DFT results

According to GFN1-xTB (tight binding), AgCuBr2 [P3m1] has a bulk modulus B of 42 GPa.
According to PBE+U, ZrGeO4 [Cmmm] has a bulk modulus B of 199 GPa. Measurements on ZrGeO4 (I41/a) find a bulk modulus of 238 GPa.
At the PBE+D3(BJ) level, rhombohedral Bi3SbS6 [#166] shows a bulk modulus B of 37 GPa.
At the r²SCAN level, ε-tantalum mononitride [#189] shows a bulk modulus B of 327 GPa. Experiment gives it a bulk modulus of 288 GPa (powder, synchrotron X-ray diffraction in a diamond anvil cell).
At the PET-OMat-S (machine-learned potential) level, monoclinic ordered NiGe0.25Si0.75 [#4] (remark: doubtful: it relaxed to a cell whose proportions differ from the given one's by over 8%) shows a bulk modulus B of 156 GPa.
At the PBEsol level, tetragonal ordered Na0.8Li0.2H [#139] shows a bulk modulus B of 26 GPa.
According to MACE-MPA-0 (machine-learned potential), Zr2TiSnTe8 [P2/m] has a bulk modulus B of 11 GPa.
At the PET-OMAD-S+D3(BJ) (machine-learned potential) level, trigonal Mg2CdZnTe4 [#156] shows a bulk modulus B of 43 GPa.
At the LDA level, cubic NbMo [#221] shows a bulk modulus B of 243 GPa.
At the MACE-MPA-0 (machine-learned potential) level, cubic Li3In [#225] (in the unit cell of Li3Cd) shows a bulk modulus B of 24 GPa.
According to PBEsol, cubic ZrRh [#221] has a bulk modulus B of 181 GPa.
According to GFN1-xTB (tight binding), rhombohedral Co3IrSi4 [#146] has a bulk modulus B of 170 GPa.
According to PET-OMat-S (machine-learned potential), hexagonal PdFe [#187] has a bulk modulus B of 162 GPa.
At the PET-OMat-S (machine-learned potential) level, tetragonal Sn2CGe [#115] shows a bulk modulus B of 66 GPa.
At the PET-OMat-S (machine-learned potential) level, cubic PtPdSi [#216] (in the unit cell of PtCoSi) shows a bulk modulus B of 315 GPa.
At the PBE level, Ga2PSb [P-4m2] shows a bulk modulus B of 56 GPa.
According to r²SCAN, cubic NaNi2 [#227] (remark: doubtful) has a bulk modulus B of 82 GPa.
At the SevenNet-l3i5 (machine-learned potential) level, Ba2ScTaO6 [P4/mmm] shows a bulk modulus B of 141 GPa.
At the PET-OMat-S (machine-learned potential) level, monoclinic MgReS4 [#10] shows a bulk modulus B of 87 GPa.
According to PET-MAD-S 1.6 (machine-learned potential), Rb2NaBiCl6 [P4/mmm] has a bulk modulus B of 22 GPa.
According to SCAN, rutile hafnia [#136] has a bulk modulus B of 241 GPa. Experiment gives HfO2 (PbCl2 type, Pnma) a bulk modulus of 340 GPa.
According to PET-OMat-S (machine-learned potential), AuCu3-type ScGa3 has a bulk modulus B of 72 GPa.
At the MACE-MPA-0 (machine-learned potential) level, InGaP2 [R3m] (on the lattice of InGaAs2) shows a bulk modulus B of 41 GPa.
According to PBE, cubic Mo6IrAu [#200] has a bulk modulus B of 253 GPa.
At the PET-MAD-S 1.6 (machine-learned potential) level, rhombohedral Hf2Ti2CN3 [#166] shows a bulk modulus B of 240 GPa.
At the PET-OMat-S (machine-learned potential) level, orthorhombic InGaAlAs3 [#44] shows a bulk modulus B of 58 GPa.
According to SevenNet-0 (machine-learned potential), monoclinic SnGeSi2O8 [#12] has a bulk modulus B of 240 GPa.
At the SevenNet-0 (machine-learned potential) level, tetragonal PbSnO2S [#123] shows a bulk modulus B of 94 GPa.
According to PBEsol, tetragonal Tl3BrI2 [#123] has a bulk modulus B of 24 GPa.
According to SevenNet-l3i5 (machine-learned potential), orthorhombic ordered Zr0.25Hf0.75Si2 [#21] has a bulk modulus B of 115 GPa.
According to MACE-MPA-0 (machine-learned potential), tetragonal RbLaAu4O8 [#82] has a bulk modulus B of 88 GPa.
At the PBEsol+D3 level, cubic ZnO (zinc(II) oxide) [#216] shows a bulk modulus B of 131 GPa. Experimentally, ZnO (P63mc) has a bulk modulus of 139.9 GPa (ultrasonics).